KBH4 (P42/nmc)
functional: DFT (LDA)
enthalpy of formation: -0.5 eV atom⁻¹
observed: KBH4 (Fm-3m): formation enthalpy = -227.4 kJ/mol (298 K)

Nowotny–Juza CdLiP, geometry: r2SCAN
functional: HLE17
theoretical minimum direct band gap: 1.23 eV
observed: band gap = 1.3 eV (half-Heusler)

cubic BaSnO3 (Pm-3m)
functional: hybrid DFT (HSE06)
orientation-averaged shear modulus G: 102 GPa
isotropic Young's modulus: 253 GPa
isotropic transverse contraction ratio: 0.236
elastic stiffness coefficient c11: 293 GPa
elastic stiffness coefficient c12: 93.1 GPa
elastic stiffness coefficient c13: 93.1 GPa
observed: shear modulus = 99.9 GPa (cubic, ceramic), Young's modulus = 244 GPa (cubic, ceramic), Poisson's ratio = 0.22 (ceramic, 298 K, 95% dense, derived from measured E and G)

LiF (Fm-3m)
functional: r2SCAN+D3
elastic stiffness coefficient c33: 152 GPa
elastic stiffness coefficient c44: 69.4 GPa
elastic stiffness coefficient c66: 69.4 GPa
observed: C44 = 62 GPa (single crystal)

vacancy-ordered double perovskite cesium tellurium iodide
functional: B3LYP
theoretical bandgap: 2.6 eV
observed: band gap = 1.5 eV (powder, 300 K, UV-vis absorption)

hcp terbium (P6₃/mmc)
functional: r2SCANh
volume per atom: 33 Å3/atom
observed: volume = 31.97 Å³/atom (diffraction)

tetragonal yttrium nickel borocarbide (I4/mmm)
functional: rVV10
volume per atom: 11 Å3/atom

NbSe3 (P21/m)
functional: LAK
bulk modulus B_0: 33 GPa

L21 MnRu₂Ge
functional: vdW-DF-cx
a-axis lattice constant: 5.940 Å
observed: a = 5.985 Å (L21, 298 K)

RbSn2Br5 (I4/mcm), on the r2SCAN+rVV10 structure
functional: QSGW with the vertex
theoretical bandgap: 4.4 eV
observed: optical gap = 3.08 eV (powder, 295 K, diffuse reflectance)

FeSi-type RuGe
functional: optB88-vdW
volume per atom: 15 Å3/atom

GdFeO3 (Pnma)
functional: RPBE
bulk modulus B_0: 151 GPa
observed: bulk modulus = 182 GPa (GdFeO3-type perovskite, isothermal, from high-pressure compression)

corundum-type Ta₂Mg₄O₉
functional: DFT-PBEsol
remark: without LO-TO splitting
ω_max(Γ): 801 1/cm
observed: highest zone-centre phonon = 823 cm⁻¹ (powder, 84 K, Raman scattering)

wolframite-type MgWO4 (P2/c), on the r2SCAN structure
functional: HSE06 with spin-orbit coupling
theoretical bandgap: 4.9 eV
observed: band gap = 4.06 eV (wolframite, monoclinic)

monoclinic In₂Na₂GeSe₆ (Cc), structure relaxed with r2SCAN+rVV10
functional: DD-RSH-CAM with spin-orbit coupling
theoretical minimum direct band gap: 2.98 eV
observed: band gap = 2.47 eV (monoclinic)

marcasite-type RuAs2 (Pnnm), on the r2SCAN structure
functional: LC-ωPBE
theoretical bandgap: 5.1 eV
observed: band gap = 0.8 eV (powder, 300 K, optical reflectance)